| crystal | space group | case | theory | remark | result | lab value |
|---|---|---|---|---|---|---|
| Sc2PdAl | P4/mmm | - | DFT (r2SCAN) | - | rigidity modulus 45 GPa; Young's modulus (Y) 117 GPa | - |
| ErIrO4 | P21/c | - | DFT (r2SCAN) | 4f moments left out | maximum atomic magnetic moment μ_max 0.70 Bohr magnetons; saturation magnetisation μ_0M_s 0.00 T; energy by which FM order is favored over the best competing order -44 meV per magnetic atom | - |
| Tl2Ti2O7 | Fd-3m | - | DFT (r2SCAN) | - | rigidity modulus 41 GPa; Young's modulus (Y) 114 GPa | - |
| Ga2 O7 Si2 | C2/c | - | DFT (r2SCAN) | without LO-TO splitting | highest phonon wavenumber at q = 0 (without LO–TO splitting) 1121 1/cm | - |
| Ba4 Ga1 Ge3 | Pmm2 | - | DFT (r2SCAN) | the magnetic order is undecided | net magnetic moment μ 0.07 μB/atom | - |
| Ba3 Pt2 Zn1 | Pnma | - | DFT (r2SCAN) | - | rigidity modulus 13 GPa; Young's modulus (Y) 35 GPa | - |
| B2 Ta3 | P4/mbm | - | DFT (r2SCAN) | - | heat of formation -0.74 eV per atom | - |
| Al2 Si1 Te1 | I4̄2d | - | QSGW with the vertex | - | vertex-corrected QSGW band gap 1.82 eV; minimum vertical gap Eg,dir at the vertex-corrected QSGW level 1.82 eV | - |
| Os1 S16 W7 | Cm | - | HSE06+D3 | - | maximum atomic magnetic moment μ_max 0.57 Bohr magnetons; saturation magnetisation μ_0M_s 0.06 T | - |
| Al1 Mn1 Pt1 (101̄3) | P6₃/mmc | - | DFT (r2SCAN) | - | surface energy 1.55 J/m2 | - |
| Mn2 Ni1 | I4/mmm | - | r2SCAN+rVV10 | - | maximum atomic magnetic moment μ_max 3.69 Bohr magnetons; saturation magnetisation μ_0M_s 0.00 T; absolute spin polarisation at the Fermi level 0.00 %; energy by which FM order is favored over the best competing order -141 meV per magnetic atom | - |
| Ag3BiSe3 | R3c | (02-21) surface | r2SCAN+rVV10 | perhaps lowered by a distortion | surface energy 0.48 J/m2 | - |
| nickel (Ni) | Fm3̄m | - | DFT (r2SCAN) | - | maximum atomic magnetic moment μ_max 0.81 Bohr magnetons; saturation magnetisation μ_0M_s 0.82 T; absolute spin polarisation at the Fermi level 76 % | ordered moment 0.6 μB (for Ni, reduced to saturation at 0 K), saturation magnetisation 0.641 T |
| Cr3VO6 | R3 | - | r2SCAN+U | - | rigidity modulus 99 GPa; Young's modulus (Y) 259 GPa | - |
| ordered Cd₀.₂₅Zn₀.₇₅S | P4̄3m | - | the study of doping limits (r2SCAN, against HSE06's band edges) | - | n-type doping limit below the conduction band minimum -0.07 eV; p-type doping limit above the VBM -0.15 eV; larger of the n-type and p-type doping limits -0.07 eV | - |
| ordered Mg₀.₂Hg₀.₈O | I4̄m2 | - | r2SCAN+rVV10 | - | calculated density 9.39 g/cc; decomposition energy (negative if stable) 193 meV/atom; atomization energy per atom 2.67 eV per atom; density of states at the Fermi level 0.06 per eV per atom | - |
| K1 S4 Ta2 (010) | Imm2 | - | r2SCAN+rVV10 | - | surface energy 0.41 J/m2 | - |
| Tb1 Te4 Tl1 | P4/nbm | - | DFT (r2SCAN) | 4f moments left out | net magnetic moment μ 0.00 μB/atom | - |
| Cd2 Cu1 Ga1 Te4 | I4̄2m | - | r2SCAN+rVV10 | - | calculated density 5.88 g/cc; decomposition energy (negative if stable) 24 meV/atom; atomization energy per atom 2.86 eV per atom | - |
| Ir2 Ni1 Ti1 (111) | P4/mmm | slab: large | RPBE | - | DFT (RPBE) adsorption energy for F* -1.045 eV | - |
| Sb3 Sn1 Ti12 (010) | Pmmm | - | DFT (r2SCAN) | - | surface energy 1.65 J/m2 | - |
| In2SiF6 | Fm-3m | - | PBE0 | - | calculated bandgap 5.60 eV | - |
| ZnRuO4 | P2/c | (010) surface | DFT (r2SCAN) | - | WF 6.47 eV | - |
| Bi3 In3 Pu2 | Pmmm | - | DFT (r2SCAN) | - | heat of formation -0.44 eV per atom | - |